DFT results

Calculations on Zn3S2Se (space group P3m1) (at 1.5 GPa) with DFT (PBE) yield an electron effective mass of 0.16 m₀.
With PET-OMat-S (machine-learned potential), we obtain for tetragonal TbCoAgB2 (space group I-4m2) a shear modulus (VRH average) of 74.57 GPa, a Young's modulus (Voigt–Reuss–Hill average) of 191.8 GPa, a C11 of 205.1 GPa, a C12 of 129.7 GPa, a C13 of 103.6 GPa and a C33 of 265.2 GPa.
With SevenNet-l3i5 (machine-learned potential), we obtain for rock salt HfN (biaxial ε∥ = +1.5%, (001) plane) a cell volume per atom of 11.9 A^3/atom. When unstrained HfN (Fm-3m) is measured, the volume is 11.53 Å³/atom (diffraction).
With PBE+U, we obtain for triclinic CsRb2MnF6 (space group P-1) a net magnetic moment μ of 0.40 μ_B/atom.
With PET-OMat-S (machine-learned potential), we obtain for TaVMoSi6 (space group P2) (-2.4% biaxial strain in the (001) plane) a cell volume per atom of 13.2 A^3/atom.
Calculations on T′-phase La2CuO4 with DFT (PBEsol) yield an a-axis lattice constant of 3.962 angstrom, a unit-cell edge length c of 12.49 angstrom, a crystal density of 6.867 g/cc, a mean nearest-neighbour distance of 2.194 angstrom, a shortest Cu nearest-neighbour distance of 1.981 angstrom and a distance from Cu to its farthest first-shell neighbor of 1.981 angstrom. As measured, it has a = 3.79, c = 13.19 Å (K2NiF4 type, oxygen excess delta, non-superconducting). As measured, La2CuO4 (Cmce) has a density of 7.03 g/cm³ (single crystal, annealed in N2).
Calculations on trigonal ZrSnCl6 (space group P-31m) (cell parameters taken from ZrTiCl6) with rev-vdW-DF2 yield a mean nearest-neighbour distance of 2.535 angstrom and a ⟨dNN⟩ (Sn site, 6-fold coordination) of 2.717 angstrom.
With DFT (LDA), we obtain for B2 YRh (space group Pm-3m) (-1.5% uniaxial strain along [001]) a mean density of states in a window of roughly ±0.2 eV centred on EF of 0.512 states/eV per atom, a strain energy per atom of 0.172 meV/atom and an applied uniaxial stress (σ > 0 for tension) of -0.820 GPa.
With PET-MAD-S 1.6 (machine-learned potential), we obtain for rhombohedral PdAu (space group R-3m) ((0001) plane strained biaxially by +2.4%, remaining dimensions unchanged) a strain energy per atom of 16.44 meV/atom and an average in-plane stress (σxx + σyy)/2 (tensile > 0) of 6.339 GPa.
With MACE-MPA-0 (machine-learned potential), we obtain for orthorhombic TiTaC2 (space group Pmmn) (+2.4% strain along [100], no Poisson relaxation) a lowest zone-centre optic mode frequency (negative when imaginary) of 109.7 cm-1.
Calculations on tetragonal NiRh4Al5 (space group P4/m) with PET-OMat-S (machine-learned potential) yield a shear modulus (VRH average) of 42.07 GPa, a Young's modulus (Voigt–Reuss–Hill average) of 117.1 GPa, a C11 of 271.3 GPa, a C12 of 130.4 GPa, a C13 of 139.2 GPa and a C33 of 263.2 GPa.
With CHGNet 0.3.0 (machine-learned potential), we obtain for MgHgF4 (space group Cmmm) (+1.6% biaxial strain in the (100) plane) a strain energy per atom of 3.274 meV/atom and an average in-plane stress (σxx + σyy)/2 (tensile > 0) of 2.164 GPa.